First-principles data

DFT (PBEsol) gives BaMgTe₄ [P2₁/c] (remark: doubtful) a hole effective mass m_h* harmonically averaged over directions of 0.417 mₑ.
DFT (r2SCAN) gives K₄Bi₃ [Cmcm] (remark: doubtful: it includes the strain energy of another functional's geometry) a formation energy from the elements of -0.48 eV/atom.
PET-OMAD-S (machine-learned potential) gives Pb2CGe [P-4m2] a formation energy from the elements of 0.99 eV/atom.
DFT (PBE) gives EuCo2Al9 [P6/mmm] (+3% uniaxial strain along [1-100]) an average transverse strain of -0.733 %.
HSE06@PBE predicts that HInO₂ [Pnnm] (on the lattice of HGaO2) has a calculated E_g^dir of 5.236 eV. Measurements on HInO2 (Pmn21) find an optical gap of 3.7 eV (at an unstated temperature, by diffuse reflectance, on a powder).
DFT (LDA) predicts that TiHf2NbO8 [Cmm2] has a longest Nb–X distance (X = first-shell neighbor) of 2.026 angstrom.
DFT (PBE) gives Ge₂SiN₄ [R3m] a hole effective mass m_h* harmonically averaged over directions of 0.691 mₑ.
PET-OMAD-S (machine-learned potential) predicts that gamma-LiAlO₂ (-0.5% biaxial strain in the (001) plane) has a strain-induced change in total energy of 0.248 meV/atom and a ⟨σ_∥⟩ (tension positive) of -0.754 GPa.
DFT (PBE) predicts that AgAl [P-6m2] (+2.4% uniaxial strain along [0001], other dimensions held) has an average nearest-neighbor distance of 2.837 angstrom, a shortest Ag–neighbor distance in the first coordination shell of 2.837 angstrom and a longest Ag–X distance (X = first-shell neighbor) of 2.978 angstrom.
DFT (PBE) predicts that polar orthorhombic ZrO₂ has a calculated E_g^dir of 3.984 eV. When ZrO2 (monoclinic, P21/c) is measured, the smallest direct gap is 5.3 eV (electron energy loss spectroscopy).
MACE-MPA-0 (machine-learned potential) predicts that WTiC [Pna2₁] has a mean atomic volume of 12.7 Å3/atom.
r2SCAN+rVV10 predicts that CaGa₂C₂ [P2/m] has a mean atomic volume of 14.5 Å3/atom.